Calculated properties

When La3InC (Pm-3m) is calculated with DFT-PBE, the bulk modulus K is 56 GPa. We ran MACE-MPA-0 (machine-learned potential) on Fe2MnNi2 (R-3m) and found that its bulk modulus K is 175 GPa. When monoclinic HfO2 (P21/c) is calculated with SevenNet-0 (machine-learned potential), the bulk modulus K is 168 GPa. Experiment gives it a bulk modulus of 195 GPa (X-ray diffraction under pressure). When rock salt HfC (Fm-3m) is calculated with DFT-PBE, the bulk modulus K is 242 GPa. Experiment gives it a bulk modulus of 241 GPa (298 K). We ran DFT (LDA) on CsCl-type TlI and found that its bulk modulus K is 28 GPa. When TlI (Cmcm) is measured, the bulk modulus is 17.1 GPa. We ran MACE-MPA-0 (machine-learned potential) on Co6RuPtC2 (P4/mmm) and found that its bulk modulus K is 236 GPa. We ran DFT-PBE on ordered Al0.5InGa0.5O3 (P-6m2) and found that its bulk modulus K is 175 GPa. We ran DFT-PBE on delta-NbN (lattice parameters set to HfN values) and found that its bulk modulus K is 216 GPa. As measured, NbN (Fm-3m) has a bulk modulus of 319 GPa (on a polycrystal).